{"formula": "Zr5Ga3", "sg": "P63/mcm", "xc": "r²SCAN", "remark": "without LO-TO splitting", "ω_max(Γ) [1/cm]": 244}
{"formula": "TiP₂S₆", "sg": "No. 43", "xc": "r²SCAN", "remark": "without LO-TO splitting", "ω_max(Γ) [1/cm]": 619}
{"formula": "YKHP₃O₁₀", "sg": "No. 2", "xc": "r²SCAN", "remark": "without LO-TO splitting", "ω_max(Γ) [1/cm]": 2764}
{"formula": "NiMgP₂O₇", "sg": "No. 5", "xc": "r2SCAN+U", "remark": "without LO-TO splitting", "ω_max(Γ) [1/cm]": 1145}
{"formula": "glaserite-type V₂YbK₃O₈", "xc": "r²SCAN", "remark": "without LO-TO splitting", "ω_max(Γ) [1/cm]": 965}
{"formula": "Ni2P2Se3S3", "sg": "P1", "xc": "r2SCAN+rVV10", "remark": "without LO-TO splitting", "ω_max(Γ) [1/cm]": 551}
{"formula": "hexagonal MnPtGa", "sg": "P63/mmc", "xc": "r²SCAN", "remark": "without LO-TO splitting", "ω_max(Γ) [1/cm]": 251}
{"formula": "3R-silver ferrite", "xc": "r2SCAN+U", "remark": "without LO-TO splitting", "ω_max(Γ) [1/cm]": 633, "measured": "highest zone-centre phonon = 645 cm⁻¹ (3R delafossite, single crystal, 300 K, Raman spectroscopy)"}
{"formula": "CrAl₂S₄", "sg": "No. 82", "xc": "r²SCAN", "remark": "without LO-TO splitting", "ω_max(Γ) [1/cm]": 451}
{"formula": "Ag₂As₂O₇", "sg": "No. 12", "xc": "r²SCAN", "remark": "has imaginary modes; without LO-TO splitting", "ω_max(Γ) [1/cm]": 931}
{"formula": "Au₂Hf", "sg": "No. 139", "xc": "r²SCAN", "remark": "without LO-TO splitting", "ω_max(Γ) [1/cm]": 146}
{"formula": "V₂ZrSr₃O₉", "sg": "No. 5", "xc": "r2SCAN+U", "remark": "without LO-TO splitting", "ω_max(Γ) [1/cm]": 843}
{"formula": "B2 CuSc", "xc": "r²SCAN", "remark": "without LO-TO splitting", "ω_max(Γ) [1/cm]": 194}
{"formula": "Ag₂Ba", "sg": "No. 191", "xc": "r²SCAN", "remark": "without LO-TO splitting", "ω_max(Γ) [1/cm]": 126}
{"formula": "HfMnSrN₃", "sg": "No. 11", "xc": "r2SCAN+U", "remark": "without LO-TO splitting", "ω_max(Γ) [1/cm]": 704}
{"formula": "CsDyZnSe3", "sg": "Cmcm", "xc": "r2SCAN+rVV10", "remark": "without LO-TO splitting", "ω_max(Γ) [1/cm]": 235}
{"formula": "Hg₂MgTe₃", "sg": "No. 9", "xc": "r2SCAN+rVV10", "remark": "without LO-TO splitting", "ω_max(Γ) [1/cm]": 259}
{"formula": "EuCl₃·6H₂O", "sg": "No. 13", "xc": "r2SCAN+rVV10", "remark": "without LO-TO splitting", "ω_max(Γ) [1/cm]": 3612}
{"formula": "Pt₂TlSe₃", "sg": "No. 164", "xc": "r²SCAN", "remark": "without LO-TO splitting", "ω_max(Γ) [1/cm]": 222}
{"formula": "AlInAg₂Se₄", "sg": "No. 82", "xc": "r2SCAN+rVV10", "remark": "without LO-TO splitting", "ω_max(Γ) [1/cm]": 353}
{"formula": "Bi2ZnO4", "sg": "C2/m", "xc": "r²SCAN", "remark": "without LO-TO splitting", "ω_max(Γ) [1/cm]": 524}
{"formula": "layered perovskite TiYNaO₄", "sg": "No. 57", "xc": "r²SCAN", "remark": "has imaginary modes; without LO-TO splitting", "ω_max(Γ) [1/cm]": 908}
{"formula": "fcc niobium dihydride", "xc": "r²SCAN", "remark": "without LO-TO splitting", "ω_max(Γ) [1/cm]": 1291}
{"formula": "ZrAl₂Y₂Ba₅O₁₃", "sg": "No. 194", "xc": "r²SCAN", "remark": "has imaginary modes; without LO-TO splitting", "ω_max(Γ) [1/cm]": 1019}
{"formula": "IrCaTeO₆", "sg": "No. 163", "xc": "r²SCAN", "remark": "without LO-TO splitting", "ω_max(Γ) [1/cm]": 695}
{"formula": "Au₆Cs₄S₅", "sg": "No. 157", "xc": "r2SCAN+rVV10", "remark": "without LO-TO splitting", "ω_max(Γ) [1/cm]": 354}
{"formula": "Bi₃YS₆", "sg": "No. 11", "xc": "r2SCAN+rVV10", "remark": "without LO-TO splitting", "ω_max(Γ) [1/cm]": 318}
{"formula": "TlCu(SeO4)(OH)", "sg": "P21/m", "xc": "r2SCAN+rVV10", "remark": "without LO-TO splitting", "ω_max(Γ) [1/cm]": 3641}
{"formula": "Na₂GeTeO₆", "sg": "No. 163", "xc": "r²SCAN", "remark": "without LO-TO splitting", "ω_max(Γ) [1/cm]": 727}
{"formula": "InYSe₃", "sg": "No. 160", "xc": "r2SCAN+rVV10", "remark": "without LO-TO splitting", "ω_max(Γ) [1/cm]": 248}
{"formula": "lead metaniobate (PbNb₂O₆)", "sg": "No. 146", "xc": "r²SCAN", "remark": "has imaginary modes; without LO-TO splitting", "ω_max(Γ) [1/cm]": 917}
{"formula": "VSc₂FeO₆", "sg": "No. 1", "xc": "r2SCAN+U", "remark": "without LO-TO splitting", "ω_max(Γ) [1/cm]": 672}